Calculated properties

[r²SCAN+D3(BJ)-ATM] C4H20Cl6Ir2O6 (space group P-1), (001)-plane biaxial strain: +1.6% (remark: doubtful): hole eff. mass (directional harmonic avg.) = 7.177 m_0
[HSE] Pb2CdSnS4 (space group R-3m): calculated minimum direct band gap = 0.790 eV, hole eff. mass (directional harmonic avg.) = 0.310 m_0
[vdW-DF2] ordered Ti0.5Zr0.5Se1.75Te0.25 (space group Pm): electronic DOS in a window of about ±0.4 eV centered on the Fermi energy = 0.316 states/eV per atom
[GGA-PBEsol] BaSr3SeTe3 (space group Amm2), -2% biaxial strain in the (010) plane (remark: doubtful): effective mass of electrons = 0.34 m_0
[GGA-PBEsol] SnAu (space group R-3m): longitudinal wave velocity of the polycrystalline aggregate = 2.786 km s⁻¹, polycrystalline transverse sound velocity = 1.125 km s⁻¹, elastic-constant Debye temperature TD = 134.7 K
[MACE-MPA-0 (machine-learned potential)] In2Ag3 (space group P-3m1): lowest zone-centre optic mode frequency (negative when imaginary) = 46.12 cm⁻¹
[r²SCAN] Ge (space group P43212), +3% biaxial strain in the (100) plane: volume per atom = 22 Å3/atom; vs measured: unstrained Ge (P43212): volume 20.45 Å³/atom (diffraction)
[PBEsol+SOC] RuLi5O4 (space group C2/m): magnetic moment per atom = 0.3 μ_B/atom